Sn8PaCr8As7O48 (Cmm2) | r2SCAN+U | atomic volume 10.6 Å³/atom
V2Si4O13 (C2) | r2SCAN+U | atomic volume 15.8 Å³/atom
MgIn2SeS3 (C2/m) | r2SCAN+rVV10 | atomic volume 22.8 Å³/atom
Li3SbO6H6Cl2 (R-3m) | r2SCAN | atomic volume 10.7 Å³/atom
rock-salt SnS (Fm-3m) | r2SCAN+rVV10 | atomic volume 24.3 Å³/atom [experimental value: volume = 24.39 Å³/atom (diffraction)]
TlGa2B3O9 (P-62c) | r2SCAN+rVV10 | atomic volume 9.5 Å³/atom
Zn2Si5O12 (P1) | r2SCAN | atomic volume 13.3 Å³/atom
RbLuO2 (R-3m) | r2SCAN+rVV10 | atomic volume 16.1 Å³/atom [experimental value: volume = 15.98 Å³/atom (diffraction)]